L12 NbRu3 [Pm-3m] | r2SCAN | volume: 14.5 Å³/atom
YIn2N3 [Immm], (001)-plane biaxial strain: -0.8% | HSE06@PBE | computed lowest direct band-gap energy E_dir: 1.473 eV
InAl3O6 [Cm] | PBEsol | electron band mass: 0.32 m0
hcp platinum [P6_3/mmc] | PBEsol | density of electronic states g(E) within roughly 0.2 eV on either side of the Fermi level: 1.952 states/eV per atom | mean carrier speed at the Fermi energy: 3.655 10⁵ m/s
Ca3Ag3PAs2 [P-6] | r2SCAN+D3(BJ) | computed electronic band gap: 0.00 eV
PtSSe, 2D slab | r2SCAN (remark: doubtful) | IP: 6.65 eV
Au5HBr4 [I4/mmm] | HSE03 | computed lowest direct band-gap energy E_dir: 0.535 eV
AgCu5I6 [Pm], [010] axis strained uniaxially by -0.75% | GFN1-xTB (tight binding) | orientationally averaged effective hole mass (harmonic average): 0.826 m0 | energy relative to the unstrained structure: 0.240 meV/atom | longitudinal stress in uniaxial tension (+) or compression (−): -0.338 GPa
In2GaAl3As6 [Cm] | LDA | volume: 24.1 Å³/atom
Sn3S2Se [C2/m], -1% uniaxial strain along [001] | rev-vdW-DF2 | energy relative to the unstrained structure: 0.502 meV/atom | longitudinal stress in uniaxial tension (+) or compression (−): -0.609 GPa
AlV [P4/mmm] | WC | computed electronic band gap: 0.00 eV
cubic double perovskite Sr2GaSbO6 | WC | computed lowest direct band-gap energy E_dir: 1.048 eV
FeCoNi2 [P-3m1] | PBE | cell length a: 2.498 Å | length of lattice vector c: 8.196 Å | ρ: 8.708 g/cm3 | mean nearest-neighbour distance: 2.495 Å
t-tellurium, +0.75% [1-100]/[11-20] shear strain | PBE+D3(BJ) (remark: without LO-TO splitting) | ω_max(Γ): 127 cm-1; vs experiment: unstrained Te (crystalline tellurium, P3121): highest zone-centre phonon 142 cm⁻¹ (Raman scattering)
Ta2Nb3C5 [Amm2] | PBE | density of electronic states g(E) within roughly 0.2 eV on either side of the Fermi level: 0.835 states/eV per atom
MoSnO4 [Pmn2_1] | CHGNet 0.3.0 (machine-learned potential) | volume: 12.4 Å³/atom